Q: What does PBEsol+DMFT give for Al2CrGe in I4/mmm ([100]–[001] shear strain: +3.6%)?
A: The largest lasting moment of a d shell in the paramagnet is 1.823 μB and the largest instantaneous moment of a d shell is 2.567 μB.

Task: estimate the PBEsol+DMFT result for CoCuAuNi2 in P4mm.
Answer: calculated band gap 0.00 eV

As measured, OPb (Pbcm) has a = 5.891, b = 5.489, c = 4.775 Å (diffraction, on the paper's own axes) and a density of 9640 kg/m³ (yellow, 298 K).
Q: What does r2SCAN+rVV10 give for massicot (OPb)?
A: The lattice constant a is 5.921 Å, the lattice constant b is 5.503 Å, the lattice constant c is 4.721 Å, the density is 9.637 g/cm³, the mean distance to the nearest neighbour is 2.233 Å and the shortest distance from Pb to its first shell of neighbours is 2.233 Å.

Q: What does DFT (PBEsol) give for As3B2Ga2Sb in P3m1 (ε_biax = +2% in the (10-10) plane)?
A: The volume is 19.4 Å³ per atom.

Q: What does DFT (PBEsol) give for CaZrSeO6 in P312 (-0.8% biaxial strain in the (11-20) plane)?
A: The energy relative to the unstrained cell is 1.018 meV/atom and the mean in-plane stress, positive in tension is -1.299 GPa.

Q: What does PBEsol+DMFT give for AgCuIr2Ni12 in Cmmm?
A: The calculated band gap is 0.00 eV.

Q: What does G0W0+BSE give for C3H12AlN in R3m?
A: The binding energy of the lowest direct exciton is 2.006 eV, the energy of the lowest bright exciton is 7.267 eV and the refractive index at 589 nm with excitons is 1.553.

Q: What does DFT (r2SCAN) give for CoPdPtY4 in P2/m?
A: The bulk modulus is 85 GPa.

Measurements on FeNi (tetrataenite, P4/mmm) find a density of 8.28 g/cm³.
Q: What does DFT (r2SCAN) give for FeNi in Pm-3m?
A: The density is 8.289 g/cm³, the mean distance to the nearest neighbour is 2.461 Å, the lattice constant a is 2.842 Å and the shortest distance from Ni to another atom is 2.461 Å.

Task: estimate the r2SCAN+D3(BJ) result for S4Sn3TaTe4 in Pm (using the TaMo3S4Te4 cell parameters).
Answer: mean distance to the nearest neighbour 2.548 Å and mean distance from the Sn site to its 6 nearest neighbours 2.901 Å

Q: What does DFT (PBEsol) give for Co2CrMnZr2 in Cmcm (remark: doubtful; without LO-TO splitting)?
A: The highest zone-center phonon frequency is 301 cm⁻¹.

Task: estimate the PET-OMat-S (machine-learned potential) result for MnNi2Sb in Pm-3m.
Answer: transverse speed of sound in a polycrystal 1.763 km/s and elastic Debye temperature 244.3 K

Task: estimate the DFT (PBEsol) result for FrKNaP in P-3m1 (remark: without LO-TO splitting).
Answer: highest zone-center phonon frequency 192 cm⁻¹

Task: estimate the MACE-MPA-0 (machine-learned potential) result for PbZnS2O8 in P-3.
Answer: bulk modulus 42 GPa

Q: What does DFT (PBEsol) give for NbRh2Al5 in Cm?
A: The density of states within about 0.2 eV of the Fermi level is 0.329 states/eV per atom.

Task: estimate the hybrid DFT (HSE06) result for BaZrPd2Sb2 in P-3m1.
Answer: density of states within about 0.2 eV of the Fermi level 0.286 states/eV per atom